DFT results

At the PBE level, MnFe₂PtB₂ [Cmm2] shows an electronic DOS in a window of about ±0.4 eV centered on the Fermi energy of 0.742 states/eV per atom, a spin polarization ratio near the Fermi energy of -5.83 % and a largest atomic spin magnetic moment of 2.139 μ_B.
According to SevenNet-l3i5 (machine-learned potential), KScSiO4 [P63] has a lowest q = 0 optical phonon frequency ν_opt (minus sign if imaginary) of 25.67 1/cm.
According to PBE, VIrSi [P6̄2m] has a formation energy from the elements of -0.62 eV per atom.
According to PBEsol, NiAs-type chromium arsenide has an electronic DOS in a window of about ±0.2 eV centered on the Fermi energy of 0.604 states/eV per atom, an average v_F of 3.829 10⁵ m/s, a spin polarization ratio near the Fermi energy of 23.07 % and a largest atomic spin magnetic moment of 2.216 μ_B. When CrAs (MnP type, Pnma) is measured, the ordered moment is 1.7 μB (for Cr, double-helical magnetic order).
At the HSE06 level, NaMnH₃ [Pm3̄m] (+1.5% (111) biaxial strain, out-of-plane dimension fixed) (remark: not the ground state; doubtful: it includes the strain energy of another functional's geometry) shows an E_strain of -7.171 meV atom⁻¹.
At the PBE level, antimony trioxide (Sb₂O₃) [P3̄m1] (remark: doubtful: the cell is unstable against strain in DFT) shows a second-order elastic constant C11 of 145.6 GPa, a second-order elastic constant C12 of 138.6 GPa, a second-order elastic constant C13 of 91.78 GPa, a second-order elastic constant C33 of 134.2 GPa and a second-order elastic constant C44 of -110.0 GPa.
According to PBEsol, indium bismuthide (InBi) [P4/nmm] has an electronic DOS in a window of about ±0.2 eV centered on the Fermi energy of 0.281 states/eV per atom and an average v_F of 6.708 10⁵ m/s.
According to PBE+U, Sr2CrGe2O8 [P4bm] has a net spin moment of 0.15 μ_B/atom.
According to WC, Y₃AsSe₃ [R3m] (remark: doubtful: it includes the strain energy of another functional's geometry) has a formation energy from the elements of -1.07 eV per atom.
According to PBEsol, In2GaYN4 [Pm] (+1% uniaxial strain along [001]) has an electron band mass of 0.12 m0.
At the optB88-vdW level, CuC5N3H4S [P21] (+1% biaxial strain in the (001) plane) (remark: doubtful) shows a hole effective mass (harmonic mean over directions) of 1.303 m0.
According to r2SCAN, Ca3GeS [Imma] (-1.5% uniaxial strain along [010]) has a distance from Ca to its farthest first-shell neighbor of 2.917 Å and an average Poisson strain of 0.309 %.
At the AM05 level, L12 Ni₃Ge (at 2 GPa) (remark: doubtful) shows an electronic DOS in a window of about ±0.2 eV centered on the Fermi energy of 0.483 states/eV per atom.
According to r2SCAN, an atomically thin sheet of ScBiSb₂Te₆ (ε_biax = +0.5% in plane) (remark: doubtful) has an E_vac − E_VBM of 4.98 eV.
At the r2SCAN level, ordered BaZr₀.₅Ti₀.₅O₃ [P4/mmm] (relaxed from a Pmm2 structure) shows an E − E(P4/mmm) of 0.00 meV atom⁻¹.
At the r2SCAN level, dyscrasite (Ag₃Sb) [Pmm2] ([100] axis strained uniaxially by +0.8%) shows a distance from Sb to its farthest first-shell neighbor of 3.215 Å and an average Poisson strain of -0.317 %.
At the PBE+U level, Ba₂La₂Ni₄O₁₁ [Cmmm] shows a volume of 12.8 A^3/atom.
According to PBE, Ru₂RhAl₃ [P3̄m1] has a density of 7.912 g/cm3, a nearest-neighbor distance averaged over all atoms of 2.594 Å, a cell parameter a of 4.243 Å, a c-axis lattice parameter of 5.196 Å and a mean distance between the rhodium site and the 8 closest atoms of 2.601 Å.
At the PBEsol level, MgTaNbO₆ [P4̄2₁m] shows an electron band mass of 1.61 m0.
At the rigid-ion Morse (force field) level, Sn2SiGeO8 [Pmmm] (+2% biaxial strain in the (001) plane, other dimensions held) shows an E_strain of 15.75 meV atom⁻¹ and an average of the two in-plane principal stresses (tension taken as positive) of 11.52 GPa.
At the SevenNet-0 (machine-learned potential) level, LuRbTe₂ [I4/mcm] (remark: without LO-TO splitting) shows a top zone-centre optical mode of 153 1/cm.
According to GFN1-xTB (tight binding), CuBr2 [C2/m] (remark: doubtful: it relaxed to a cell whose proportions differ from the given one's by over 8%) has an electronic DOS in a window of about ±0.2 eV centered on the Fermi energy of 1.079 states/eV per atom and an average v_F of 1.834 10⁵ m/s.
According to SevenNet-0 (machine-learned potential), RuCoGeSi [Pmn2₁] has a formation energy from the elements of -0.42 eV per atom.
At the PBE level, alpha-vanadium pentoxide [Pmmn] (under biaxial strain of +3% in the (100) plane) shows an electron band mass of 3.71 m0.
At the SCAN level, willemite-II silicon nitride shows a computed min. direct gap of 4.918 eV. Experiment gives Si3N4 (Fd-3m) a band gap of 5.05 eV.
At the PBEsol level, tin (Sn) [I4/mmm] shows a volume of 37.0 A^3/atom. As measured, Sn (I41/amd) has a volume of 27.06 Å³/atom (298 K, diffraction).
At the LDA level, ordered Sn₀.₅Si₀.₅O₂ [P2] shows an electron band mass of 0.52 m0.
At the PBE level, defect chalcopyrite zinc gallium selenide (under biaxial strain of +3% in the (001) plane) shows a volume of 25.8 A^3/atom.
At the PBE+D3(BJ) level, ordered Bi₂S₁.₅Te₁.₅ [C2/m] shows a density of 7.197 g/cm3, a nearest-neighbor distance averaged over all atoms of 2.861 Å, a cell parameter a of 20.33 Å, a unit cell dimension b of 4.189 Å, a c-axis lattice parameter of 7.148 Å and a cell angle beta (conventional cell) of 94.44 deg.
At the MACE-MPA-0 (machine-learned potential) level, MgHgZnTe₃ [P3m1] (under biaxial strain of -4.5% in the (0001) plane) shows a volume of 31.8 A^3/atom.
At the PBE+U level, Sr₂MnTi₂O₇ [P4̄2₁m] shows a cell parameter a of 8.502 Å and a c-axis lattice parameter of 5.463 Å.
According to PBE, ordered Sn₀.₇₅Ge₀.₂₅ [P4̄m2] (under biaxial strain of -1.6% in the (001) plane) has a volume of 32.8 A^3/atom.